First-principles data

| crystal | space group | case | theory | remark | result | experimental value |
|---|---|---|---|---|---|---|
| Cs23AlTh12Se36 | Cm | - | HSEsol | - | calculated band gap with spin-orbit coupling 2.06 eV; density 5.45 g/cm³; energy above competing phases 32 meV/atom | - |
| ThSi (thorium monosilicide) | Cmcm, No. 63 | (010) slab | RPBE | - | adsorption energy of N by RPBE -1.59 eV | - |
| Pd3Fr2Se4 | Fmmm, No. 69 | - | r2SCAN | - | shear modulus 9 GPa; Young's modulus 24 GPa | - |
| FeK8Sb7S16 | C2, No. 5 | - | r²SCAN+rVV10 | the magnetic order is undecided | magnetic moment 0.16 μB/atom | - |
| half-Heusler CoHfSb | F-43m, No. 216 | (111) slab, non-spin-polarized | r²SCAN+rVV10 | may be polar | surface energy 2.22 J/m2 | - |
| Sc5Zr2B13 | Pm | - | r2SCAN | - | formation energy -0.81 eV/atom | - |
| VHfO4 | Cmmm, No. 65 | - | r2SCAN | - | magnetic moment 0.00 μB/atom | - |
| Y2Cs3I9 | R-3c, No. 167 | - | an estimate of Ce³⁺'s light (PBEsol ΔSCF and a learned potential's force constants, scaled to measurement) | - | estimated energy of Ce³⁺'s 5d-4f emission 2.98 eV | - |
| Ru3Ir | P63/mmc | - | r2SCAN | - | calculated band gap 0.00 eV | - |
| AlMn10Si9N20 | I-4, No. 82 | - | r2SCAN | - | shear modulus 98 GPa; Young's modulus 252 GPa | - |
| CdSeS | Pmn21, No. 31 | - | r2SCAN | - | volume 23.6 Å³/atom | - |
| Sc5CuO8 | F-43m, No. 216 | - | HSE06 | - | formation energy -3.27 eV/atom | - |
| Ga2S3 (digallium trisulfide) | P21, No. 4 | - | r²SCAN+rVV10 | - | formation energy -0.79 eV/atom | Ga2S3 (Cc): formation enthalpy = -516 kJ/mol (298 K, thermochemical tables) |
| SnZn3Cu2Ni2 | R-3m, No. 166 | (01-18) slab | r2SCAN | - | adsorption energy of whole H2 in r2SCAN -0.13 eV | - |
| InScMgS4 | P2/c, No. 13 | - | r²SCAN+rVV10 | - | density 3.38 g/cm³; energy above competing phases 19 meV/atom; cohesive energy 4.53 eV/atom | - |
| Ga10Mg3Ge3P16 | P-43n, No. 218 | - | r2SCAN | - | density 3.68 g/cm³; energy above competing phases 12 meV/atom; cohesive energy 3.57 eV/atom | - |
| CdZrSn5O13 | C2/m | (001) surface | r2SCAN | - | ionization potential 7.27 eV | - |
| Th2Ge2SiTe | Cmm2, No. 35 | - | r2SCAN | - | magnetic moment 0.00 μB/atom | - |
| ordered Sc1.5In0.5N | P63/mmc, No. 194 | - | r²SCAN+rVV10 | - | elongation of the equilibrium shape 1.27; flatness of the equilibrium shape 1; share of the equilibrium shape on its main form of face 41 %; mean surface energy of the equilibrium shape 1.72 J/m²; formation energy of a 5 nm particle -1.482 eV per atom; sphericity of the equilibrium shape 0.93 | - |
| LaB3N | I4/mmm | - | r2SCAN | - | formation energy -0.93 eV/atom | - |
| ordered In0.5Ga0.5Se | P63mc, No. 186 | - | r²SCAN+rVV10 | - | shear modulus 17 GPa; Young's modulus 43 GPa | - |
| Cs3AsSe4 | Pnma, No. 62 | - | HSE06+D3 | - | volume 36.2 Å³/atom | - |
| GaZr2 | P63/mmc, No. 194 | (0001) slab | r2SCAN | - | surface energy 1.86 J/m2 | - |
| wurtzite boron monoarsenide | - | interstitial H | the study of a defect in HSE06 (with r²SCAN's lattice and size correction) | - | formation energy of interstitial H⁺ at the valence-band top, from H2 gas, by HSE06 2.63 eV | - |